Formula	Space group	System	Functional	Remark	Result	expt.
MoAl3Cu2	No. 123	-	EAM (force field)	doubtful: it relaxed to a cell whose proportions differ from the given one's by over 8%	minimum optical phonon frequency ω_min at the Γ point (imaginary modes negative) 69.34 cm-1	-
MnFeAl	No. 129	-	HSE06	doubtful	second-order elastic constant C11 121.5 GPa; second-order elastic constant C12 39.77 GPa; second-order elastic constant C13 18.31 GPa; second-order elastic constant C33 9.99 GPa; second-order elastic constant C44 98.37 GPa	-
Cr6O	No. 162	-	r2SCAN	-	V/N 11 Å³ per atom	-
Nb	-	uniaxially strained by -1.5% along [001]	MEAM (force field)	-	V/N 18 Å³ per atom	unstrained Nb (Im-3m): volume = 18.56 Å³/atom (diffraction)
Ru4NiAl5	No. 123	-	PBEsol	-	bulk modulus K 208 GPa	-
NaSr2Nb3O10	No. 123	-	r2SCAN	-	electron band mass 0.44 m_e	-
Sr2H2BrI	No. 99	-	PBEsol	-	hole effective mass mh* harmonically averaged over directions 0.613 m_e; shear modulus (VRH average) 18.57 GPa; E_VRH 45.96 GPa; second-order elastic constant C11 68.60 GPa; second-order elastic constant C12 18.51 GPa	-
Na2CdSnTe4	No. 82	-	r2SCAN+rVV10	-	electron band mass 0.27 m_e	-
PtCd	No. 129	-	HISS+SOC	doubtful	average band velocity magnitude at EF 7.897 10⁵ m/s	-
Ba2SiO4	No. 70	at the lattice parameters of Sr2SiO4	DD-r2SCANH	-	computed minimum direct energy gap 7.604 eV	-
SrAl2Te4	I422	-	HSE06	-	computed bandgap energy 2.2 eV	-
Rb2NaCaF6	No. 225	at 9 GPa	HISS	without LO-TO splitting	highest-frequency Γ mode without LO–TO splitting 526 cm-1	-
ZrNbP2	R3m	-	HSE06	-	computed bandgap energy 0.0 eV	-
Sc2GaAlN4	No. 99	-	PBEsol	-	V/N 10 Å³ per atom	-
tetragonal zircon BiVO4	-	biaxial ε∥ = +2.25%, (001) plane	HSE06	-	computed minimum direct energy gap 4.112 eV; E_strain 7.520 meV/atom; mean in-plane normal stress in the tension-positive convention 3.516 GPa	-
Sc3BSn	No. 221	-	PBEsol	-	V/N 20 Å³ per atom	volume = 19.10 Å³/atom (diffraction)
HgZn5S4Te2	No. 8	-	r2SCAN+rVV10	-	V/N 23 Å³ per atom	-
Ti2TaAl3	No. 47	-	LDA	-	enthalpy of formation -0.4 eV per atom	-
MgCdSnSe2S	No. 8	-	PBEsol	-	V/N 22 Å³ per atom	-
PbMgSSe	No. 12	-	WC	-	computed bandgap energy 1.6 eV	-
CaAgSb	F-43m	-	PET-OMat-S (machine-learned potential)	-	V/N 27 Å³ per atom	CaAgSb (Pnma): volume = 24.75 Å³/atom (diffraction)
CuMg3Zn2	Amm2	on the lattice of AgMg3Zn2	PBEsol	-	mean density of states in a window of roughly ±0.2 eV centred on EF 0.272 states/eV per atom	-
V2MoCu	No. 129	-	r2SCAN	-	ρ(300 K) 24 uOhm cm	-
HfNiCuIn	No. 216	-	PET-OMat-S (machine-learned potential)	-	V/N 16 Å³ per atom	-